First-principles data

With DFT-LDA, we obtain for rock-salt ScN [Fm-3m] a DOS within ~0.4 eV of EF of 0.043 states/eV per atom, a GH of 175.7 GPa, a VRH-averaged elastic modulus E of 419.7 GPa, a C11 of 466.4 GPa, a C12 of 110.2 GPa and a C44 of 174.0 GPa.
Calculations on Al2RhTa [P4/mmm] with r2SCAN meta-GGA yield a volume of 15.1 Å³/atom.
Calculations on VTiGe2 [P4/mmm] with DFT-LDA yield a DOS within ~0.2 eV of EF of 0.803 states/eV per atom and an average band velocity magnitude at EF of 2.581 10⁵ m/s.
Experiment gives Mg3As2 (Mn2O3 type, Ia-3) a density of 3.148 g/cm³. Calculations on Mg3As2 [C2/m] with DFT (PBEsol) yield an a-axis length of 7.373 angstrom, a lattice constant b of 4.264 angstrom, a c-axis lattice parameter of 6.685 angstrom, a calculated density of 3.520 g/cm^3, a nearest-neighbor distance averaged over all atoms of 2.664 angstrom and an avg. distance from As to its 7 NNs of 2.753 angstrom.
With PET-OMat-S (machine-learned potential), we obtain for Zn2MgO3 [I-4m2] a Tr(κL)/3 at 300 K of 31.06 W/mK, a κ_lat ⊥ c at 300 K of 34.14 W/mK and an isotropic average of the lattice thermal conductivity tensor at 300 K in the absence of isotopic disorder of 33.29 W/mK.
Calculations on CuIr [P4/mmm] with PET-OMAD-S (machine-learned potential) yield a GH of 82.10 GPa, a VRH-averaged elastic modulus E of 220.6 GPa, a C11 of 358.2 GPa, a C12 of 228.3 GPa, a C13 of 177.7 GPa and a C33 of 271.1 GPa.
With PET-OMAD-S (machine-learned potential), we obtain for Al2GaSbAs2 [I-4m2] a GH of 32.30 GPa, a VRH-averaged elastic modulus E of 81.97 GPa, a C11 of 107.7 GPa, a C12 of 24.87 GPa, a C13 of 44.92 GPa and a C33 of 87.13 GPa.
With DFT (PBEsol), we obtain for α-quartz silicon(IV) oxide (+2.4% biaxial strain parallel to (0001), zero out-of-plane strain) an E_strained − E_unstrained of 2.493 meV atom⁻¹ and a ⟨σ∥⟩ (tension positive) of 1.687 GPa.
Calculations on Ag4Cd3Mg [Im-3m] with DFT (PBEsol) yield a bulk modulus of 92 GPa.
Calculations on LaAuGe [P63mc] (+0.75% biaxial strain in the (0001) plane) with DFT (PBEsol) (remark: doubtful) yield a DOS within ~0.2 eV of EF of 0.138 states/eV per atom.
With HSE06 hybrid DFT, we obtain for Ge3Si [P-4m2] (uniaxial [001] strain of +3%) a calculated minimum vertical band gap of 1.315 eV.
Calculations on NaCl-type strontium monoselenide (uniaxial [110] strain of -1.6%) with revPBE (remark: doubtful) yield an effective mass of electrons of 0.41 mₑ.
Calculations on A15 IrMo3 with CHGNet 0.3.0 (machine-learned potential) yield a lowest Γ-point phonon frequency excluding acoustic modes (imaginary reported as negative) of 67.52 cm-1.
Calculations on CoPtNiAl3 [P4mm] with DFT (PBEsol) yield a DOS within ~0.2 eV of EF of 0.477 states/eV per atom.
Experiment gives unstrained SrS (Fm-3m) a band gap of 4.1 eV. Calculations on rock salt strontium monosulfide [Fm-3m] (uniaxial [001] strain of -0.5%) with GW (G0W0 from PBE) yield a calculated band gap of 3.85 eV.
With DFT (PBEsol), we obtain for zirconium(IV) carbide (ZrC) [Fm-3m] (in the TiC lattice) a nearest-neighbor distance averaged over all atoms of 2.147 angstrom and a mean distance between the zirconium site and the 6 closest atoms of 2.147 angstrom.
Experimentally, LiH (Fm-3m) has a bulk modulus of 32.5 GPa (polycrystal, 298 K, 7Li isotope, adiabatic, ultrasound). Calculations on B1 lithium hydride with PET-OMAD-S (machine-learned potential) yield a bulk modulus of 37 GPa.
With DFT (PBEsol), we obtain for rock salt potassium fluoride (ε_biax = +2% in the (001) plane) an E_strained − E_unstrained of 2.661 meV atom⁻¹ and a ⟨σ∥⟩ (tension positive) of 1.383 GPa.
With PW91, we obtain for MoTiC [I-4m2] a DOS within ~0.2 eV of EF of 0.598 states/eV per atom.
Calculations on CuK2P [Cmcm] with DFT (PBEsol) yield a bulk modulus of 25 GPa.
With r2SCAN meta-GGA, we obtain for In2AlSc [P4/mmm] a DOS within ~0.4 eV of EF of 0.373 states/eV per atom.
Calculations on L10 CdPt with MS2 (remark: doubtful: it includes the strain energy of another functional's geometry) yield a formation energy per atom of -0.33 eV atom⁻¹.
Calculations on δ-Ni2Al3 with DFT (PBEsol) yield a volume of 13.5 Å³/atom.
With DFT (PBEsol), we obtain for C15 Mo2Zr (at 2.5 gigapascals) an electron-phonon mass enhancement parameter λ of 0.293 and an average distance an electron travels between collisions at 300 K of 9.580 nm.
Calculations on zinc blende boron nitride (ε_biax = -4.5% in the (001) plane) with GFN1-xTB (tight binding) yield an E_strained − E_unstrained of 68.76 meV atom⁻¹ and a ⟨σ∥⟩ (tension positive) of -44.40 GPa.
With GFN1-xTB (tight binding), we obtain for B3N2As [I-4m2] (remark: doubtful) a hole effective mass mh* harmonically averaged over directions of 0.367 mₑ.
Calculations on BiIn2 [Fm-3m] with DFT (PBEsol) yield a DOS within ~0.2 eV of EF of 0.671 states/eV per atom and an average band velocity magnitude at EF of 5.693 10⁵ m/s.
Calculations on lithium calcium germanate (Li2CaGeO4) [I-42m] with DFT (PBE) yield a formation energy per atom of -2.25 eV atom⁻¹.
With DFT (PBEsol), we obtain for MgGeO2 [R-3m] a GH of 63.02 GPa, a VRH-averaged elastic modulus E of 163.8 GPa, a C11 of 212.6 GPa, a C12 of 78.07 GPa and a C13 of 95.87 GPa.
With MACE-MPA-0 (machine-learned potential), we obtain for ZnCSe3 [R-3c] a bulk modulus of 39 GPa.
Calculations on CsCl-type cobalt monoaluminide (at 15 gigapascals) with r2SCAN meta-GGA yield an electron-phonon mass enhancement parameter λ of 0.052 and an average distance an electron travels between collisions at 300 K of 99.24 nm.
With PET-OMAD-S (machine-learned potential), we obtain for Hf2N2S [P-3m1] (at 9 gigapascals) a Tr(κL)/3 at 300 K of 22.82 W/mK, a κ_lat ⊥ c at 300 K of 27.76 W/mK, a phonon thermal conductivity along the c-axis at 300 K of 12.93 W/mK and an isotropic average of the lattice thermal conductivity tensor at 300 K in the absence of isotopic disorder of 23.29 W/mK.